Compound; Space group; Case; Method; Remark; Result; lab value
KAgCdSeS; P-1; -; PET-MAD-S 1.6+D3(BJ) (machine-learned potential); doubtful: the cell and its end members may not have kept one structure; ΔE_mix vs. P2/c KAgCdSe₂ and P2/c KAgCdS₂ -0.685 meV/atom; -
monoclinic GaIn₃As₂PSb; Cm; -; DFT (PBEsol); -; softest optical mode frequency at q = 0 (negative if unstable) 46.50 cm⁻¹; -
tetragonal HfTiMoZn; P4mm; -; r2SCAN+SOC; -; "density of states within about 0.2 eV of the Fermi energy 0.870 states/eV per atom; Fermi-surface average of vF 3.433 10⁵ m/s"; -
tetragonal ZnHg₂Te₃; I4̄m2; -; PET-MAD-S 1.6 (machine-learned potential); -; "softest optical mode frequency at q = 0 (negative if unstable) 22.25 cm⁻¹; orientation-averaged phonon thermal conductivity at 300 K 1.331 W/m-K; κL perpendicular to c at 300 K 1.505 W/m-K; c-axis lattice thermal conductivity at 300 K 0.983 W/m-K; average κL at 300 K (isotopically pure) 1.342 W/m-K"; -
monoclinic Ag₂HfBr₄Cl₂; C2/m; -; r2SCAN+rVV10; -; ΔE_mix vs. P3̄1m Ag₂HfCl₆ and P3̄1m Ag₂HfBr₆ -2.807 meV/atom; -
tetragonal Y₃Au₂Zn; P4/mmm; -; MN15-L; -; density of states within about 0.2 eV of the Fermi energy 0.767 states/eV per atom; -
orthorhombic antimony(III) selenide; Pnma; +1% uniaxial strain along [001]; r2SCAN+D3(BJ); -; softest optical mode frequency at q = 0 (negative if unstable) 18.00 cm⁻¹; -
hexagonal CuTaSn; P6₃/mmc; -; TM; -; density of states within about 0.2 eV of the Fermi energy 0.833 states/eV per atom; -
trigonal LaScCu₂O₄; P3̄m1; -; evGW0@PBEsol; -; calculated band-gap energy 4.15 eV; -
orthorhombic KGa₂F₇; Cmmm; on the lattice of KSc2F7; HSE06+BSE; -; "binding energy E_bind of the lowest momentum-direct exciton 1.070 eV; n(589 nm) with excitonic effects 1.613"; -
trigonal TiMoSi₂C₄; P3m1; at 16 GPa; optB88-vdW; -; density of states within about 0.2 eV of the Fermi energy 0.257 states/eV per atom; -
K3BAs2; C2/c; -; vdW-DF; -; average volume per atom 32.6 Å3/atom; -
monoclinic ZnPb₅Se₆; C2/m; -; SOGGA11-X; -; calculated band-gap energy 2.70 eV; -
rhombohedral In₄AlAsSb₄; R3m; -; HSE06 hybrid DFT; -; formation enthalpy -0.24 eV per atom; -
monoclinic Pb₂ZrTiO₆ (lead zirconate titanate 50/50); Cm; -4.5% biaxial strain in the (010) plane; DFT (PBEsol); without LO-TO splitting; highest phonon wavenumber at q = 0 (without LO–TO splitting) 831 cm⁻¹; -
orthorhombic Ti₂VSi₃; Amm2; -; r2SCAN meta-GGA; without LO-TO splitting; highest phonon wavenumber at q = 0 (without LO–TO splitting) 416 cm⁻¹; -
orthorhombic Mg₂Cd₄S₅Se; Pmm2; -; DFT (PBEsol); -; electron effective mass 0.25 m₀; -
trigonal NbMoSe₃Te; P3m1; -3% biaxial strain in the (0001) plane; r2SCAN+D3(BJ); -; average volume per atom 21.4 Å3/atom; -
rhombohedral Sr₂CuZn; R3m; -; vdW-DF3-opt2; -; "density of states within about 0.2 eV of the Fermi energy 0.659 states/eV per atom; Fermi-surface average of vF 5.062 10⁵ m/s"; -
ZnGa4P4S; R3m; -; DFT-LDA; -; directionally averaged hole effective mass (harmonic mean) 0.226 m₀; -
orthorhombic Ca₄OS₃; Pmn2₁; +1.2% shear strain between [100] and [010]; DFT-LDA; -; calculated band-gap energy 2.67 eV; -
monoclinic Rb₂NaLi₃H₆; C2; -; DFT (PBEsol); doubtful: the cell and its end members may not have kept one structure; ΔE_mix vs. Immm RbNa₂H₃ and Immm RbLi₂H₃ 12.25 meV/atom; -
orthorhombic RbKAuAs; Ama2; at 6 GPa; r2SCAN meta-GGA; without LO-TO splitting; highest phonon wavenumber at q = 0 (without LO–TO splitting) 240 cm⁻¹; -
cubic Ba₂Ge; Fm3̄m; -; PET-OMAD-S (machine-learned potential); -; average volume per atom 41.3 Å3/atom; Ba2Ge (Pnma): volume = 38.42 Å³/atom (diffraction)
InAl3P2As2; Amm2; -; HSE06 hybrid DFT; -; calculated band-gap energy 1.61 eV; -
tetragonal TiNiPd₂; P4/mmm; at 3 GPa; HSE06 hybrid DFT; -; average volume per atom 13.4 Å3/atom; -
FeSi-type PdAl; -; -; DFT (PBEsol); doubtful; density of states within about 0.2 eV of the Fermi energy 0.248 states/eV per atom; -
ScRuSi; P-62m; -; PBEsol+DMFT; -; "largest long-lived d-shell local moment in the paramagnetic state 0.076 μB; instantaneous d-shell moment (maximum over sites) 1.446 μB; quasiparticle mass renormalisation 1.068"; -
cubic ScCo₂Zr; Fm3̄m; -; r2SCAN+SOC; -; net spin moment 0.30 μ_B/atom; -
hexagonal RbCuTe; P6₃/mmc; -; HSE03; -; calculated lowest direct band-gap energy E_dir 1.331 eV; -
orthorhombic Mn₅SbAs₄; Immm; -; DFT-LDA; -; calculated band-gap energy 0.00 eV; -
orthorhombic In₃Al₂P₂As₃; Imm2; +4.5% shear strain between [100] and [001]; HSE06 hybrid DFT; -; "average nearest-neighbor distance ⟨dNN⟩ 2.500 Å; d_min(P–first shell) 2.397 Å; maximum first-shell bond length around phosphorus 2.568 Å"; -